| Compound | Space group | System | Functional | Volume per atom [A^3/atom] | experiment |
|---|---|---|---|---|---|
| Hg6Se2Te3S | C2 | - | rev-vdW-DF2 | 28.0 | - |
| Pb4GeSn3 | P-43m | - | PET-OMat-S (machine-learned potential) | 38.6 | - |
| Sn2ZrSe6 | R-3 | - | HSE06+D3(BJ) | 24.7 | - |
| La3O4Br | P4/mmm | - | DFT (r2SCAN) | 20.1 | - |
| Zr2Ta2Au | I4/mmm | - | r2SCAN+D3(BJ)-ATM | 19.4 | - |
| TaPdSi | P-62m | - | DFT (r2SCAN) | 15.0 | - |
| ScAlN2 | Pmmn | +3% [100] uniaxial strain | AM05 | 10.0 | - |
| Ra2SrCaBr8 | C2/m | +2% [010] uniaxial strain | DFT (r2SCAN) | 36.7 | - |
| Ag2Cu3Zn | P4/mmm | - | DFT-PBEsol | 13.5 | - |
| Zr4PdAg | P4/mmm | - | PET-OMat-S (machine-learned potential) | 20.9 | - |
| 2H-ScCuO2 | P6_3/mmc | - | r2SCAN+D3(BJ)-ATM | 12.6 | volume 12.79 Å³/atom (250 K, diffraction) |
| Pb3SnS4 | C2/m | -1.5% biaxial strain in the (001) plane | SevenNet-l3i5 (machine-learned potential) | 26.1 | - |
| MoSi5C6 | P3m1 | - | DFT (LDA) | 10.6 | - |
| KAcTe2 | P63/mmc | - | PET-MAD-S 1.6 (machine-learned potential) | 41.1 | - |
| Ca4S3Se | P4/mmm | under 0.5 GPa pressure | HISS | 23.7 | - |
| Au4InSn3 | Pmm2 | - | DFT-PBEsol | 22.3 | - |